Computed values

Task: estimate the LDA result for Zr2TiGeO8 (Cm) (-3.6% biaxial strain in the (010) plane, other dimensions held) (remark: doubtful).
Answer: harmonic average of the effective mass of holes over crystal directions 4.884 m0

Q: What does PBEsol give for Ni4Si3Ge (Pm, monoclinic) (under uniaxial strain of +1% in the [100] direction)?
A: The strain-induced change in total energy is 0.651 meV per atom and the σ (uniaxial, tension positive) is 1.839 GPa.

Task: estimate the PBE result for Al2Nb (Fm-3m, cubic) (remark: doubtful).
Answer: density of states within about 0.2 eV of the Fermi energy 1.109 states/eV per atom

Q: What does GLLB-SC give for ilmenite-type LiTaO3 (R-3) (remark: doubtful)?
A: The conduction-band effective mass is 3.25 m0.

Q: What does PBE give for Ga2NI (P3m1, trigonal) (remark: doubtful: it includes the strain energy of another functional's geometry)?
A: The formation energy from the elements is 0.1 eV atom⁻¹.

Q: What does r²SCAN+rVV10 give for BP (P-6m2)?
A: The elastic modulus C33 is 25.59 GPa, the elastic modulus C44 is 5.06 GPa and the ν_H is 0.231.
In experiments on BP (F-43m), the Poisson's ratio is 0.19.

Task: estimate the PBEsol+D3 result for SnMgAs2 (P3m1, trigonal).
Answer: density of states within about 0.2 eV of the Fermi energy 0.091 states/eV per atom

Q: What does PBE give for Ta2LaKO6 (P4/mmm, tetragonal)?
A: The mean atomic volume is 13 Å³/atom.

Task: estimate the PBE result for RuIr3O8 (R-3) (+2% biaxial strain in the (11-20) plane) (remark: doubtful).
Answer: density of states within about 0.4 eV of the Fermi energy 0.622 states/eV per atom

Q: What does PBE+U give for Ag2MnGeO4 (Pc)?
A: The a-axis lattice constant is 5.761 angstrom, the unit-cell edge length b is 5.789 angstrom, the lattice parameter c is 9.127 angstrom and the β angle of the conventional unit cell is 128.4 deg.

Task: estimate the PBEsol result for wurtzite InAs.
Answer: compression modulus 55 GPa
As measured, InAs (F-43m) has a bulk modulus of 61 GPa.

Q: What does r²SCAN+rVV10 give for GaInB2N4 (P3m1, trigonal)?
A: The harmonic average of the effective mass of holes over crystal directions is 0.590 m0.

Task: estimate the PBE result for SnNi2Au (Fm-3m, cubic) (cell parameters taken from PdNi2Sn).
Answer: density of states within about 0.2 eV of the Fermi energy 0.514 states/eV per atom, ⟨v_F⟩ 6.819 10⁵ m/s and largest local magnetic moment (spin contribution) 0.000 μB

Task: estimate the SCAN result for Zn2HgCd3Te6 (P3m1, trigonal) (at p = 3 GPa).
Answer: conduction-band effective mass 0.06 m0

Task: estimate the PBE result for AgCu3Br4 (P-43m, cubic) (+2% equibiaxial strain in (001), other strain components zero).
Answer: strain-induced change in total energy 4.636 meV per atom and half-trace of the in-plane stress tensor (compression negative) 1.449 GPa

Task: estimate the Stillinger-Weber (force field) result for an atomically thin sheet of MoWSe4 (+1% in-plane biaxial strain).
Answer: strain-induced change in total energy 2.741 meV per atom and mean in-plane stress (σ_xx + σ_yy)/2 (negative in compression) 1.382 N/m

Q: What does PET-MAD-S 1.6 (machine-learned potential) give for V (Im-3m, cubic) (at p = 10 GPa)?
A: The mean atomic volume is 12 Å³/atom.
As measured, V (Im-3m) at ambient pressure has a volume of 13.86 Å³/atom (diffraction).

Q: What does r²SCAN+rVV10 give for AlOCl (Pmmn, orthorhombic) (under uniaxial strain of -2% in the [100] direction)?
A: The lowest zone-centre optic mode frequency (negative when imaginary) is 132.2 cm-1.

Q: What does MS2 give for NbGe (F-43m, cubic)?
A: The density of states within about 0.2 eV of the Fermi energy is 0.967 states/eV per atom and the ⟨v_F⟩ is 3.355 10⁵ m/s.

Q: What does PBEsol give for VWO4 (Cmmm, orthorhombic) (remark: not the ground state)?
A: The calculated density is 7.931 g/cc, the average nearest-neighbour interatomic distance is 1.940 angstrom, the a-axis lattice constant is 6.610 angstrom, the unit-cell edge length b is 6.782 angstrom, the lattice parameter c is 2.791 angstrom and the V-site bond length averaged over the 6 nearest neighbours is 1.949 angstrom.

Task: estimate the PBEsol result for Mg4CdO5 (I-4m2, tetragonal).
Answer: conduction-band effective mass 0.34 m0

Task: estimate the PBEsol result for SrSO3 (P21/m).
Answer: low-frequency dielectric constant 9

Task: estimate the PBE+D3(BJ) result for TiZrN2I2 (Pmm2, orthorhombic) (under uniaxial strain of -0.8% in the [100] direction).
Answer: strain-induced change in total energy 0.716 meV per atom and σ (uniaxial, tension positive) -1.185 GPa

Task: estimate the PBE+D3(BJ) result for ZrHf2Se4Te2 (C2/m, monoclinic) (+2.4% (100) biaxial strain).
Answer: a-axis lattice constant 14.26 angstrom, unit-cell edge length b 3.861 angstrom, lattice parameter c 9.227 angstrom, calculated density 6.975 g/cc, average nearest-neighbour interatomic distance 2.712 angstrom and shortest Hf–neighbor distance in the first coordination shell 2.654 angstrom